First-principles data

1. monoclinic copper germanium sulfide: PET-OMat-S+D3(BJ) (machine-learned potential) volume 18 Å³/atom
2. tetragonal Re2AlGaSi2 (space group P4mm), 1/1 SL: r2SCAN volume 14 Å³/atom
3. monoclinic Ca2ZnCdP2 (space group Cm), 1/1 SL: r2SCAN volume 23 Å³/atom
4. triclinic Sr2Sb2O4BrCl (space group P-1), 2/2 SL: MACE-MPA-0 (machine-learned potential) volume 22 Å³/atom
5. trigonal CuNi (space group P-3m1), 4/4 SL: CHGNet 0.3.0 (machine-learned potential) volume 11 Å³/atom
6. orthorhombic MoWIrPt5 (space group Amm2), 1/1 SL: PBEsol volume 15 Å³/atom
7. tetragonal MgZnO2 (space group P4/mmm), 1/1 SL: HSE06 volume 10 Å³/atom
8. AgAuAl2S4 (space group P3m1), 1 + 1 superlattice: r2SCAN volume 18 Å³/atom
9. orthorhombic YLuGe2 (space group Pbcm), 2/2 SL: r2SCAN volume 22 Å³/atom
10. triclinic Nb4Se3S3 (space group P-1), 2/2 SL: GFN1-xTB (tight binding) volume 18 Å³/atom
11. tetragonal MgCdY6Al4 (space group P4/mmm), 1/1 SL: PET-OMat-S (machine-learned potential) volume 25 Å³/atom
12. 4H-zinc selenide: SevenNet-0 (machine-learned potential) volume 24 Å³/atom; vs experiment: ZnSe (F-43m): volume = 22.55 Å³/atom (diffraction)